Simulation summary

crystal  space group  functional  result  experiment
Mn<sub>2</sub>Ba<sub>2</sub>SbAsF<sub>2</sub>  P4/nmm  r²SCAN  m*<sub>DOS</sub>,e 4.15 mₑ; electron effective mass in the lightest direction 1.91 mₑ; vertical energy gap from the conduction band edge to the next band up 0.00 eV; m*<sub>DOS</sub>,h 2.25 mₑ; effective hole mass m<sub>h</sub>* along the direction of smallest mass 0.38 mₑ; separation ΔE between the top valence band and the next lower band at the hole band edge 0.00 eV  -
HfSrN<sub>2</sub>  P6<sub>3</sub>/mmc  r²SCAN+rVV10  m*<sub>DOS</sub>,e 0.78 mₑ; electron effective mass in the lightest direction 0.25 mₑ; effective electron mass m<sub>n</sub>* in the direction of largest mass 0.37 mₑ; vertical energy gap from the conduction band edge to the next band up 1.90 eV; m*<sub>DOS</sub>,h 1.42 mₑ; effective hole mass m<sub>h</sub>* along the direction of smallest mass 0.32 mₑ  -
AsSeI  P2<sub>1</sub>/c  r²SCAN+rVV10  m*<sub>DOS</sub>,e 0.896 mₑ; electron effective mass in the lightest direction 0.36 mₑ; effective electron mass m<sub>n</sub>* in the direction of largest mass 1.334 mₑ; vertical energy gap from the conduction band edge to the next band up 0.01 eV; m*<sub>DOS</sub>,h 3.419 mₑ; effective hole mass m<sub>h</sub>* along the direction of smallest mass 1.493 mₑ  -
TaO<sub>2</sub>Br  Cmcm  r²SCAN+rVV10  m*<sub>DOS</sub>,e 1.31 mₑ; electron effective mass in the lightest direction 0.28 mₑ; vertical energy gap from the conduction band edge to the next band up 0.35 eV; m*<sub>DOS</sub>,h 3.88 mₑ; effective hole mass m<sub>h</sub>* along the direction of smallest mass 0.96 mₑ; hole effective mass in the heaviest direction 7.81 mₑ  -
NaGeAs  P63mc  r²SCAN+rVV10  m*<sub>DOS</sub>,e 0.95 mₑ; electron effective mass in the lightest direction 0.21 mₑ; effective electron mass m<sub>n</sub>* in the direction of largest mass 0.50 mₑ; vertical energy gap from the conduction band edge to the next band up 1.13 eV; m*<sub>DOS</sub>,h 2.11 mₑ; effective hole mass m<sub>h</sub>* along the direction of smallest mass 0.14 mₑ  -
foordite (Nb<sub>2</sub>SnO<sub>6</sub>)  -  r²SCAN  m*<sub>DOS</sub>,e 5.42 mₑ; electron effective mass in the lightest direction 1.75 mₑ; effective electron mass m<sub>n</sub>* in the direction of largest mass 4.66 mₑ; vertical energy gap from the conduction band edge to the next band up 0.49 eV; m*<sub>DOS</sub>,h 1.77 mₑ; effective hole mass m<sub>h</sub>* along the direction of smallest mass 0.47 mₑ  -
LiH<sub>3</sub>Se<sub>2</sub>  C2/m  r²SCAN+rVV10  m*<sub>DOS</sub>,e 0.45 mₑ; electron effective mass in the lightest direction 0.34 mₑ; effective electron mass m<sub>n</sub>* in the direction of largest mass 0.62 mₑ; vertical energy gap from the conduction band edge to the next band up 0.52 eV; m*<sub>DOS</sub>,h 5.67 mₑ; effective hole mass m<sub>h</sub>* along the direction of smallest mass 0.85 mₑ  -
InLiSe  Aem2  r²SCAN  m*<sub>DOS</sub>,e 0.69 mₑ; electron effective mass in the lightest direction 0.23 mₑ; effective electron mass m<sub>n</sub>* in the direction of largest mass 0.64 mₑ; vertical energy gap from the conduction band edge to the next band up 1.20 eV; m*<sub>DOS</sub>,h 0.73 mₑ; effective hole mass m<sub>h</sub>* along the direction of smallest mass 0.25 mₑ  -
MnK<sub>2</sub>SbCl  P4/nmm  r²SCAN+rVV10  m*<sub>DOS</sub>,e 0.55 mₑ; electron effective mass in the lightest direction 0.54 mₑ; effective electron mass m<sub>n</sub>* in the direction of largest mass 0.99 mₑ; vertical energy gap from the conduction band edge to the next band up 0.32 eV; m*<sub>DOS</sub>,h 2.41 mₑ; effective hole mass m<sub>h</sub>* along the direction of smallest mass 0.39 mₑ  -
Ta<sub>3</sub>Sn<sub>2</sub>InO<sub>10</sub>  P4/mmm  r²SCAN  m*<sub>DOS</sub>,e 1.66 mₑ; electron effective mass in the lightest direction 0.39 mₑ; vertical energy gap from the conduction band edge to the next band up 0.00 eV; m*<sub>DOS</sub>,h 1.07 mₑ; effective hole mass m<sub>h</sub>* along the direction of smallest mass 0.43 mₑ; hole effective mass in the heaviest direction 2.55 mₑ  -
TeS<sub>2</sub>  C2  r²SCAN  m*<sub>DOS</sub>,e 1.68 mₑ; electron effective mass in the lightest direction 0.51 mₑ; effective electron mass m<sub>n</sub>* in the direction of largest mass 2.81 mₑ; vertical energy gap from the conduction band edge to the next band up 0.38 eV; m*<sub>DOS</sub>,h 2.18 mₑ; effective hole mass m<sub>h</sub>* along the direction of smallest mass 0.49 mₑ  -
NbBa<sub>2</sub>SbO<sub>6</sub>  R3  r²SCAN  m*<sub>DOS</sub>,e 1.25 mₑ; electron effective mass in the lightest direction 1.05 mₑ; effective electron mass m<sub>n</sub>* in the direction of largest mass 1.52 mₑ; vertical energy gap from the conduction band edge to the next band up 0.38 eV; m*<sub>DOS</sub>,h 1.34 mₑ; effective hole mass m<sub>h</sub>* along the direction of smallest mass 0.83 mₑ  -
TlI  Cmcm  r²SCAN+rVV10  m*<sub>DOS</sub>,e 0.57 mₑ; electron effective mass in the lightest direction 0.25 mₑ; effective electron mass m<sub>n</sub>* in the direction of largest mass 0.34 mₑ; vertical energy gap from the conduction band edge to the next band up 0.63 eV; m*<sub>DOS</sub>,h 1.04 mₑ; effective hole mass m<sub>h</sub>* along the direction of smallest mass 0.34 mₑ  -
β-BiI  -  r²SCAN+D4  m*<sub>DOS</sub>,e 0.39 mₑ; minimum CB to CB+1 separation ΔE<sub>min</sub> around the CBM 0.33 eV; electron effective mass in the lightest direction 0.12 mₑ; effective electron mass m<sub>n</sub>* in the direction of largest mass 2.18 mₑ; vertical energy gap from the conduction band edge to the next band up 0.61 eV; m*<sub>DOS</sub>,h 1.56 mₑ  electron mass 0.15 m_e (2.6e+18 carriers per cm³, in the basal plane, Shubnikov-de Haas cyclotron mass)
tetragonal scheelite VBiO<sub>4</sub>  -  r²SCAN  m*<sub>DOS</sub>,e 4.50 mₑ; electron effective mass in the lightest direction 0.96 mₑ; effective electron mass m<sub>n</sub>* in the direction of largest mass 8.22 mₑ; vertical energy gap from the conduction band edge to the next band up 0.56 eV; m*<sub>DOS</sub>,h 4.51 mₑ; effective hole mass m<sub>h</sub>* along the direction of smallest mass 1.13 mₑ  -
CuAg<sub>3</sub>Br<sub>4</sub>  Pm-3m  r²SCAN+rVV10  m*<sub>DOS</sub>,e 0.23 mₑ; electron effective mass in the lightest direction 0.24 mₑ; effective electron mass m<sub>n</sub>* in the direction of largest mass 0.24 mₑ; vertical energy gap from the conduction band edge to the next band up 0.58 eV; m*<sub>DOS</sub>,h 3.74 mₑ; effective hole mass m<sub>h</sub>* along the direction of smallest mass 1.18 mₑ  -
CrTeI  I4<sub>1</sub>md  r²SCAN+rVV10  m*<sub>DOS</sub>,e 0.99 mₑ; electron effective mass in the lightest direction 0.57 mₑ; effective electron mass m<sub>n</sub>* in the direction of largest mass 0.75 mₑ; vertical energy gap from the conduction band edge to the next band up 0.02 eV; m*<sub>DOS</sub>,h 1.44 mₑ; effective hole mass m<sub>h</sub>* along the direction of smallest mass 1.10 mₑ  -
Ga<sub>3</sub>Hg<sub>2</sub>Ag<sub>3</sub>Se<sub>8</sub>  P2  r²SCAN+rVV10  m*<sub>DOS</sub>,e 0.15 mₑ; electron effective mass in the lightest direction 0.14 mₑ; effective electron mass m<sub>n</sub>* in the direction of largest mass 0.19 mₑ; vertical energy gap from the conduction band edge to the next band up 1.13 eV; m*<sub>DOS</sub>,h 2.37 mₑ; effective hole mass m<sub>h</sub>* along the direction of smallest mass 0.97 mₑ  -
InCl  Cmcm  r²SCAN  m*<sub>DOS</sub>,e 0.50 mₑ; smallest principal electron effective mass from r2SCAN 0.19 mₑ; effective electron mass m<sub>n</sub>* in the direction of largest mass 0.40 mₑ; vertical energy gap from the conduction band edge to the next band up 1.38 eV; m*<sub>DOS</sub>,h 0.73 mₑ; effective hole mass m<sub>h</sub>* along the direction of smallest mass 0.21 mₑ  -
InSCl  Pmmn  r²SCAN+rVV10  m*<sub>DOS</sub>,e 0.41 mₑ; electron effective mass in the lightest direction 0.33 mₑ; effective electron mass m<sub>n</sub>* in the direction of largest mass 0.60 mₑ; vertical energy gap from the conduction band edge to the next band up 0.09 eV; m*<sub>DOS</sub>,h 2.28 mₑ; effective hole mass m<sub>h</sub>* along the direction of smallest mass 0.35 mₑ  -
Si<sub>2</sub>O<sub>3</sub>  R-3c  r²SCAN  m*<sub>DOS</sub>,e 5.64 mₑ; electron effective mass in the lightest direction 0.69 mₑ; effective electron mass m<sub>n</sub>* in the direction of largest mass 2.71 mₑ; vertical energy gap from the conduction band edge to the next band up 0.24 eV; m*<sub>DOS</sub>,h 0.66 mₑ; effective hole mass m<sub>h</sub>* along the direction of smallest mass 0.35 mₑ  -
Y3GaO6  Cmc21  r²SCAN  m*<sub>DOS</sub>,e 0.49 mₑ; electron effective mass in the lightest direction 0.49 mₑ; effective electron mass m<sub>n</sub>* in the direction of largest mass 0.52 mₑ; vertical energy gap from the conduction band edge to the next band up 0.94 eV; m*<sub>DOS</sub>,h 4.65 mₑ; effective hole mass m<sub>h</sub>* along the direction of smallest mass 0.84 mₑ  -
HgCaBr<sub>4</sub>  C2/m  r²SCAN+rVV10  m*<sub>DOS</sub>,e 0.38 mₑ; electron effective mass in the lightest direction 0.32 mₑ; effective electron mass m<sub>n</sub>* in the direction of largest mass 0.54 mₑ; vertical energy gap from the conduction band edge to the next band up 3.14 eV; m*<sub>DOS</sub>,h 6.19 mₑ; effective hole mass m<sub>h</sub>* along the direction of smallest mass 1.48 mₑ  -
CaPbSb2Br4  P21/m  r²SCAN+rVV10  m*<sub>DOS</sub>,e 0.48 mₑ; electron effective mass in the lightest direction 0.18 mₑ; effective electron mass m<sub>n</sub>* in the direction of largest mass 9.21 mₑ; vertical energy gap from the conduction band edge to the next band up 0.31 eV; m*<sub>DOS</sub>,h 3.86 mₑ; effective hole mass m<sub>h</sub>* along the direction of smallest mass 2.89 mₑ  -